Simulation summary

Calculations on the (0001) surface of Ra2Ba3AuSb3 (space group P63/mcm) with r2SCAN yield an ionization energy of 2.62 eV.
Measurements on HgO (Imm2) find a volume of 16.13 Å³/atom (diffraction). Calculations on zinc-blende mercury oxide with r²SCAN+rVV10 yield a volume of 17.5 Å³ per atom.
With r2SCAN, we obtain for KSiON (space group Ima2) a volume of 13.4 Å³ per atom.
With HSE06, we obtain for Ba$_{2}$ThGeO$_{6}$ (space group Fm$\bar{3}$m) a calculated band gap of 5.97 eV.